[PBEsol] Sc4SiPS2, (100) film, about 10 Å thick, with Al for the outermost Sc (remark: doubtful): electronic DOS in a window of about ±0.2 eV centered on the Fermi energy = 0.256 states/eV per atom
[HISS] tetragonal gold silver gallium antimonide Au7AgGa2Sb2 (I4/mmm, #139): electronic DOS in a window of about ±0.4 eV centered on the Fermi energy = 0.320 states/eV per atom
[PBEsol] Sc4C2SbP (P-6m2), Bi substituting for Sb, 1 in 4: electronic DOS in a window of about ±0.4 eV centered on the Fermi energy = 0.262 states/eV per atom
[HSE06] wurtz-stannite MgCu2SiS4, Pb dopant on a Cu site, sublattice concentration 1/8: calculated largest gap near E_F = 2.108 eV, calculated highest occupied to lowest unoccupied eigenvalue gap = 0.000 eV [experiment: undoped MgCu2SiS4 (Pmn21): band gap = 3.2 eV (powder, UV/Vis/NIR diffuse reflectance)]
[r2SCAN] tetragonal YFe2BSi(100) slab (I4mm, #107), film thickness 3.7 Å: workfunction = 3.76 eV
[PBEsol] tetragonal intermetallic W4Ag (I4/m, #87), Cd dopant on an Ag site, sublattice concentration 1/5: electronic DOS in a window of about ±0.4 eV centered on the Fermi energy = 0.756 states/eV per atom
[HSE06] monoclinic In4Ga3P2As5 (Cm, #8), N dopant on a P site (site 2 of 2), sublattice concentration 1/6: calculated highest occupied to lowest unoccupied eigenvalue gap = 0.051 eV
[PET-OMat-S (machine-learned potential)] monoclinic Bi6Sb4SeS (C2/m, #12): E_f = 0.00 eV per atom
[HSE06] rhombohedral magnesium mercury zinc sulfide MgHg2ZnS4(11-20) slab (R3m, #160), film thickness 6.0 Å: calculated lowest direct bandgap = 2.644 eV
[HSE06] triclinic Mg2Pb2Se3Te (P1, #1): calculated largest gap near E_F = 1.566 eV, calculated highest occupied to lowest unoccupied eigenvalue gap = 1.566 eV
[revTPSS] Mo2W3Al (Cm): electronic DOS in a window of about ±0.4 eV centered on the Fermi energy = 0.560 states/eV per atom
[r2SCAN] tetragonal intermetallic Ba4Rh2Ag (I-42d, #122): unit cell dimension a = 9.844 Å, c-axis length = 9.500 Å
[PBEsol] tetragonal ordered Rb0.8K0.2F (I4/m, #87): frequency of the lowest Γ-point optical mode (negative values denote imaginary frequencies) = 75.58 1/cm
[r2SCAN+rVV10] cubic ordered Cd0.25Hg0.75S (Pm-3m, #221) (remark: doubtful): imaginary part of the refractive index at 589 nm = 0.362
[HISS] trigonal Pb2CdSeTe2 (P3m1, #156): calculated energy gap = 0.85 eV
[PET-MAD-S 1.6 (machine-learned potential)] rhombohedral titanium gallium carbide Ti2GaC (R3m, #160): Voigt–Reuss–Hill shear modulus = 95.94 GPa, E_VRH = 232.9 GPa, C11 = 274.6 GPa, C12 = 71.38 GPa, C13 = 69.03 GPa, C33 = 253.1 GPa
[PBEsol] trigonal Pb2SnS2Te (P-3m1, #164): calculated highest occupied to lowest unoccupied eigenvalue gap = 0.000 eV
[r2SCAN] orthorhombic intermetallic Cr5Mn (Cmmm, #65) (remark: doubtful: a missing or small moment may come from starting with too little spin, or none): E_f = 0.31 eV per atom
[r2SCAN] trigonal barium calcium phosphide BaCa2P2 (P-3m1, #164), neutral Ca vacancy defect, supercell of 45 atoms: net magnetic moment of the simulation cell (spin only) = 2 μB, largest single-site spin moment (m_max) = 0.391 μB
[SCAN] orthorhombic magnesium manganese gallium nitride Mg2MnGaN4(110) slab (Pmn21, #31), film thickness 8.5 Å: calculated energy gap = 0.85 eV
[HSE06] hexagonal intermetallic HfRhSn (P-62c, #190): electronic DOS in a window of about ±0.4 eV centered on the Fermi energy = 0.252 states/eV per atom
[r2SCAN] triclinic V4O2H7F (P1, #1): θ_D from the mean sound velocity = 503.0 K
[PET-OMat-S (machine-learned potential)] monoclinic molybdenum antimonide Mo2Sb3 (C2/m, #12), Cd dopant on a Sb site (site 3 of 3), sublattice concentration 1/18: energy of substitution = 1.15 eV
[r2SCAN] rhombohedral strontium chromium selenide SrCr4Se8 (R-3m, #166): electronic DOS in a window of about ±0.4 eV centered on the Fermi energy = 0.387 states/eV per atom, electron spin polarization in an energy window around E_F = 69.46 %, largest single-site spin moment (m_max) = 2.987 μB